Calculated properties

Crystal & Symmetry & Case & Theory & Remark & Result & expt. \\
\hline
As2CeRu2 & I4/mmm, no. 139 & +1% (001) biaxial strain & DFT-r2SCAN & - & magnetic moment per atom 0.1 μ_B/atom & unstrained As2CeRu2 (I4/mmm): saturation moment per atom = 0.234 μB (powder, in a saturating field, along c, 2 K, high-field magnetisation along the easy axis) \\
Ag2Ca3Ga & P4/mmm, no. 123 & - & DFT-HSE06 & - & calculated energy gap 0.0 eV & - \\
In3Ir3NbTa2 & Amm2, no. 38 & - & TM & doubtful: it includes the strain energy of another functional's geometry & formation energy from the elements -0.3 eV/atom & - \\
Sc6TaO12 & R-3 & - & SG4 & - & density of states N(E) averaged over approximately E_F ± 0.4 eV 0.583 states/eV per atom & - \\
caesium uranyl chloride & C2/m, no. 12 & +2.25% (001) biaxial strain & DFT-r2SCAN & without LO-TO splitting & highest phonon wavenumber at q = 0 (without LO–TO splitting) 912 cm^-1 & unstrained Cs2UO2Cl4 (C2/m): highest zone-centre phonon = 922 cm⁻¹ (infrared spectroscopy) \\
AsNiO3 & Pnma, no. 62 & - & DFT-PBEsol & not the ground state; doubtful & atomic volume 10 Å³ per atom & - \\
Ca2Co2Cu & Immm, no. 71 & ↑↑ spin arrangement & DFT-HSE06 & doubtful: the run may have ended in a false, metastable or unconverged electronic or spin state & density of states N(E) averaged over approximately E_F ± 0.4 eV 0.423 states/eV per atom; DOS spin polarization near E_F -34.17 %; highest spin magnetic moment among all atomic sites 1.733 Bohr magnetons & - \\
CaCu3O4 & Pm-3n, no. 223 & - & DFT (LDA) & - & atomic volume 10 Å³ per atom & - \\
AuNiSn8 & C222, no. 21 & - & PET-OMat-S (machine-learned potential) & - & bulk modulus B 49 GPa & - \\
BrI & Cmcm & -2% biaxial strain in the (001) plane & r2SCAN+D3(BJ) & - & atomic volume 36 Å³ per atom & - \\
GaSbSe2Te & R3m, no. 160 & pressure: 8 GPa & rVV10 & doubtful: the average over energy may be far from the value at the Fermi level itself, and can even change the other way & density of states N(E) averaged over approximately E_F ± 0.2 eV 0.289 states/eV per atom & - \\
NbO6Ta3 & P-1, no. 2 & under uniaxial strain of +2.4% in the [100] direction & TPSS & - & calculated energy gap 0.5 eV & - \\
A-type lanthanum sesquioxide & - & +2% (11-20) biaxial strain & DFT-PBEsol & without LO-TO splitting & highest phonon wavenumber at q = 0 (without LO–TO splitting) 431 cm^-1 & unstrained La2O3 (P-3m1): highest zone-centre phonon = 408 cm⁻¹ (single crystal, Raman spectroscopy) \\
Mo5NbTa6 & Immm, no. 71 & - & DFT-HSE06 & - & calculated energy gap 0.0 eV & - \\
GeHfN2O & Cc, no. 9 & -1.5% (001) biaxial strain & PET-MAD-S 1.6+D3(BJ) (machine-learned potential) & - & atomic volume 16 Å³ per atom & - \\
S3SeVW & P3m1, no. 156 & pressure: 8 GPa & DFT (LDA) & - & density of states N(E) averaged over approximately E_F ± 0.4 eV 0.422 states/eV per atom; highest spin magnetic moment among all atomic sites 0.027 Bohr magnetons & - \\
C6H7FO3 & P1 & - & HSE06+D3 & - & calculated smallest direct gap 6.858 eV & - \\
CaMgO7V2 & C2, no. 5 & - & DFT-HSE06 & - & calculated energy gap 4.8 eV & - \\
Mg6S2SeTe3 & P31m, no. 157 & +0.5% (0001) biaxial strain & DFT-HSE06 & - & electron effective mass m* 0.24 m_e & - \\
FeCo2Ge4 & C2/m & +2.4% biaxial strain in the (001) plane, other dimensions held & DFT-PBEsol & - & mean nearest-neighbor separation 2.312 angstrom; shortest Ge nearest-neighbour distance 2.268 angstrom; first-shell Ge bond distance (max.) 2.470 angstrom & - \\
BrCl3Cs2Sn & I4mm, no. 107 & - & DFT-PBEsol & - & calculated smallest direct gap 1.310 eV & - \\
cubic tantalum(IV) carbide & - & under uniaxial strain of -0.8% in the [110] direction & DFT-r2SCAN & - & ρ_calc 14.49 g/cm^3; mean nearest-neighbor separation 2.225 angstrom; shortest Ta nearest-neighbour distance 2.225 angstrom; first-shell Ta bond distance (max.) 2.233 angstrom; mean ε_trans 0.184 % & unstrained TaC (fcc, Fm-3m): density = 14.5 g/cm³ \\
Mg4Au3Sb & I4/mmm & - & DFT-PBEsol & - & calculated energy gap 0.0 eV & - \\
C6H6IP & P21/m, no. 11 & - & rVV10 & - & atomic volume 13 Å³ per atom & - \\